Benchmark for C7H9Cl3GaN (P-1)

Volume: experiment: 13.16 Å³/atom (143 K, diffraction) | calculated: r²SCAN+rVV10 12.39 Å³/atom